First-principles data

DFT-PBE predicts that cubic double perovskite Rb2KBiF6 has a theoretical minimum direct band gap of 4.841 eV.

PET-OMat-S (machine-learned potential) gives intermetallic Cu$_{3}$In in P$\bar{3}$m1 (under 2 GPa) a V/N of 15 Å3/atom.

AM05 gives rock-salt NbC in Fm-3m a V/N of 11 Å3/atom. In the lab, it shows a volume of 11.16 Å³/atom (diffraction).

DFT-PBEsol gives HfN (hafnium nitride) in P6$_{3}$/mmc ((0001)-plane biaxial strain: -3%) a V/N of 11 Å3/atom. Experiment gives unstrained HfN (Fm-3m) a volume of 11.53 Å³/atom (diffraction).

DFT-PBEsol predicts that a 2D sheet of CaCuCl$_{4}$ (calcium copper chloride) has a WF of 6.7 eV.

GFN1-xTB (tight binding) predicts that InGa5P6 in Cm (+3% biaxial strain in the (001) plane) has a strain energy per atom of 13.44 meV per atom and an average in-plane stress (tensile positive) of 3.053 GPa.

DFT-PBEsol gives RuCoSi$_{4}$ (ruthenium cobalt silicide) in P4/mmm a V/N of 14 Å3/atom.

rev-vdW-DF2 predicts that TaSe$_{2}$ (tantalum selenide) in P6$_{3}$/mmc has a lowest optical phonon frequency at Γ (imaginary shown as negative) of 17.26 1/cm.